Calculated properties

compound	symmetry	system	theory	remark	result	lab value
Tl2HgBr8	C2/m, monoclinic	-	r2SCAN+rVV10	-	magnetic moment 0.0 μB per atom	-
(10-10)-oriented wurtzite zinc(II) sulfide surface	-	-	r2SCAN	on (10−10), next to S and Zn	barrier to splitting gaseous H2 in r2SCAN 1.275 eV; barrier to splitting adsorbed H2 in r2SCAN 1.34 eV; transition-state energy for splitting H2 in r2SCAN 1.28 eV; energy of H2's fragments side by side in r2SCAN 0.98 eV	-
hexagonal zirconium(II) oxide	-	face: (0 0 1)	r2SCAN+rVV10	-	surface energy of the lowest termination of (001) 1.85 J/m²	-
Tl2InGaTe4	I-42m	-	r2SCAN+rVV10	-	computed least direct gap 0.84 eV	Tl2InGaTe4 (alloy, I4/mcm): band gap 0.88 eV (photocurrent spectrum)
(10-12)-oriented Ca7Mg4VO12 surface	P3m1, trigonal	-	r2SCAN	may be polar	surface energy 1.4 J/m²	-
Ba16HgMn7I48	P-1, triclinic	-	r2SCAN+U+rVV10	-	volume 40 Å³ per atom	-
TbIrSn	P-62m, hexagonal	-	r2SCAN	-	formation energy -0.9 eV per atom	-
Hf3Si2	P4/mbm, tetragonal	-	PBEsol	-	bulk modulus 151 GPa	-